DFT results

Compound & Symmetry & System & experiment & Theory & Remark & Result \\
\hline
hexagonal BN & - & -4.5% (0001) biaxial strain & - & LDA & - & average electron effective mass 0.51 m_0 \\
LiScCoH5 & P4/nmm & -3% biaxial strain in the (001) plane & - & PET-OMat-S (machine-learned potential) & - & average volume per atom 7.9 Å^3/atom \\
Al1 In1 P1 Sb1 & Pmm2 & uniaxial strain ∥ [001]: +2.4% & - & r2SCAN & - & lowest q = 0 optical phonon frequency ν_opt (minus sign if imaginary) 69.54 1/cm \\
PbSnSSe & R3m & - & - & PBEsol & - & average volume per atom 25.9 Å^3/atom \\
cubic BaZrO₃ & Pm-3m & +2.25% axial strain along [001] at fixed cross-section & unstrained BaZrO3 (cubic perovskite, Pm-3m): smallest direct gap = 4.89 eV (UV-visible transmittance) & HSE06@PBE & - & calculated minimum direct band gap 5.192 eV \\
V7HgO12 & C2/m & - & - & PBE+U & - & magnetic moment 0.05 μB/atom \\
beta-SiC & - & uniaxial strain ∥ [001]: +2% & - & PBE & - & strain energy per atom 4.169 meV per atom; σ_uniaxial (tensile > 0) 6.547 GPa \\
Al1 As1 Ga1 Sb1 & P3m1 & - & - & HSE06@PBE & - & calculated minimum direct band gap 0.741 eV \\
Al3 C2 F1 & P-4m2 & - & - & PBE & - & ΔH_f -0.29 eV/atom \\
Hf1 O8 Ti3 & Cm & - & - & PBEsol & doubtful & average electron effective mass 2.49 m_0 \\
Al2 As3 Ga4 P3 & Cm & uniaxial strain ∥ [010]: +1% & - & GFN1-xTB (tight binding) & - & average volume per atom 22.7 Å^3/atom \\
nitratine (NaNO3) & R-3c & at 1.5 GPa & NaNO3 (nitratine, R-3c) at ambient pressure: refractive index = 1.5 (at 589 nm, mean refractive index); NaNO3 (nitratite, R-3c) at ambient pressure: size of the birefringence = 0.251 (at 589 nm, uniaxial negative) & PBE & - & lowest q = 0 optical phonon frequency ν_opt (minus sign if imaginary) 68.16 1/cm; average high-frequency dielectric constant 2.267; static refractive index n(0) averaged over directions 1.506; refractive index difference n_e − n_o -0.232 \\